Formula	Symmetry	Case	Theory	Result	measured
tetragonal AsNaZn	P4/nmm, no. 129	-	PBEsol	elastic stiffness coefficient c33 67.71 GPa; elastic stiffness coefficient c44 21.58 GPa; ν (Hill average) 0.266; isotropic aggregate VP 4.047 km/s; aggregate shear-wave velocity VS 2.286 km/s; θD from elastic constants 279.0 K	-
trigonal MgO3Zn2	P3m1, no. 156	+0.5% [0001] uniaxial strain	PBEsol	elastic stiffness coefficient c33 227.4 GPa; elastic stiffness coefficient c44 34.61 GPa; strain-induced change in total energy 0.081 meV atom⁻¹; longitudinal stress in uniaxial tension (+) or compression (−) 0.892 GPa; ν (Hill average) 0.363; isotropic aggregate VP 6.343 km/s	-
tetragonal InN3Sc2	I4/mmm, no. 139	-1.2% [001] uniaxial strain	PBEsol	elastic stiffness coefficient c33 380.4 GPa; elastic stiffness coefficient c44 140.2 GPa; strain-induced change in total energy 1.569 meV atom⁻¹; longitudinal stress in uniaxial tension (+) or compression (−) -3.524 GPa; ν (Hill average) 0.231; isotropic aggregate VP 8.065 km/s	-
wurtzite GaN	-	-	PBEsol	elastic stiffness coefficient c33 384.1 GPa; elastic stiffness coefficient c44 91.12 GPa; ν (Hill average) 0.263; theoretical Vickers hardness (Hv, empirical model) 16.14 GPa; isotropic aggregate VP 7.377 km/s; aggregate shear-wave velocity VS 4.182 km/s	C33 398 GPa (single crystal, 300 K), C44 105 GPa (single crystal, 300 K), Poisson's ratio 0.183 (298 K), nanoindentation hardness 15.5 GPa (wurtzite, 300 K), longitudinal speed of sound 7.799 km/s (single crystal, average of measured single-crystal elastic constants), transverse speed of sound 4.44 km/s (from the single-crystal elastic constants)
rhombohedral CMgN2	R-3m, no. 166	-	PBEsol	elastic stiffness coefficient c33 382.1 GPa; elastic stiffness coefficient c44 3.13 GPa; ν (Hill average) 0.383	-
tetragonal AlRu2Ta3	P4/mmm, no. 123	-	PBEsol	elastic stiffness coefficient c33 263.8 GPa; elastic stiffness coefficient c44 86.15 GPa; direction-averaged Drude plasma frequency 3.988 eV; basal-plane Drude plasma energy ħω_p 4.618 eV; Drude plasma energy ħω_p along the c axis 2.252 eV; direction-averaged ρλ 12.65 10⁻¹⁶ Ω m²	-
tetragonal BNO4	I-4, no. 82	-	PBEsol	elastic stiffness coefficient c33 241.1 GPa; elastic stiffness coefficient c44 134.4 GPa; ν (Hill average) 0.181; isotropic aggregate VP 9.098 km/s; aggregate shear-wave velocity VS 5.676 km/s; θD from elastic constants 929.2 K	-
AlBP2	P-4m2	-	PBEsol	elastic stiffness coefficient c33 238.1 GPa; elastic stiffness coefficient c44 87.70 GPa; ν (Hill average) 0.235; theoretical Vickers hardness (Hv, empirical model) 11.26 GPa; isotropic aggregate VP 9.030 km/s; aggregate shear-wave velocity VS 5.318 km/s	-
tetragonal ordered ZnS0.5Te0.5	P-4m2, no. 115	-	PBEsol	elastic stiffness coefficient c33 84.27 GPa; elastic stiffness coefficient c44 36.09 GPa; ν (Hill average) 0.306; isotropic aggregate VP 4.383 km/s; aggregate shear-wave velocity VS 2.316 km/s; θD from elastic constants 269.8 K	-
wurtzite AlN	-	(0001)-plane biaxial strain: +1%	PBEsol	elastic stiffness coefficient c33 328.1 GPa; elastic stiffness coefficient c44 114.4 GPa; strain-induced change in total energy 2.836 meV atom⁻¹; average in-plane stress (tensile positive) 4.344 GPa; ν (Hill average) 0.243; isotropic aggregate VP 10.41 km/s	unstrained AlN (P63mc): C44 125 GPa, Poisson's ratio 0.234 (ceramic, sample density 3.254 g/cm3), longitudinal speed of sound 10400 m/s (single crystal, thickness extensional mode); unstrained AlN (hexagonal, P63mc): C33 395 GPa (single crystal, 298 K)
AlB2-type TiB2	P6/mmm	-	PBEsol	elastic stiffness coefficient c33 476.4 GPa; elastic stiffness coefficient c44 274.3 GPa; ν (Hill average) 0.119; isotropic aggregate VP 11.68 km/s; aggregate shear-wave velocity VS 7.681 km/s; θD from elastic constants 1233 K	C33 440 GPa (single crystal), C44 263.2 GPa (single crystal, 300 K, rectangular parallelepiped resonance), Poisson's ratio 0.11 (polycrystal), longitudinal speed of sound 11.3 km/s (ceramic, ultrasonic velocity), transverse speed of sound 7300 m/s (ceramic, about 1% porous, ultrasonic), Debye temperature 820 K (calorimetric, low-temperature heat capacity)
trigonal Al3N2P	P3m1, no. 156	-	r2SCAN	elastic stiffness coefficient c33 344.8 GPa; elastic stiffness coefficient c44 63.78 GPa; Drude plasma energy ħω_p along the c axis 1.387 eV; direction-averaged ρλ 72.27 10⁻¹⁶ Ω m²; ρ0λ within the basal plane 60.29 10⁻¹⁶ Ω m²; ν (Hill average) 0.273	-
rhombohedral Ba2ClN	R-3m, no. 166	-	PBEsol	elastic stiffness coefficient c33 82.51 GPa; elastic stiffness coefficient c44 23.79 GPa; ν (Hill average) 0.306; isotropic aggregate VP 3.836 km/s; aggregate shear-wave velocity VS 2.030 km/s; θD from elastic constants 225.3 K	-
ZrIrSi3	I4mm	-	PBEsol	elastic stiffness coefficient c33 287.3 GPa; elastic stiffness coefficient c44 31.18 GPa; ν (Hill average) 0.397; isotropic aggregate VP 5.207 km/s; aggregate shear-wave velocity VS 2.153 km/s; θD from elastic constants 288.7 K	-
rhombohedral AgF2H	R-3m, no. 166	-	PBEsol	elastic stiffness coefficient c33 71.89 GPa; elastic stiffness coefficient c44 3.49 GPa; ν (Hill average) 0.468; isotropic aggregate VP 3.365 km/s	-
tetragonal As2BGa	P-4m2, no. 115	-	PBEsol	elastic stiffness coefficient c33 177.5 GPa; elastic stiffness coefficient c44 74.17 GPa; ν (Hill average) 0.225; theoretical Vickers hardness (Hv, empirical model) 9.873 GPa; isotropic aggregate VP 5.860 km/s; aggregate shear-wave velocity VS 3.490 km/s	-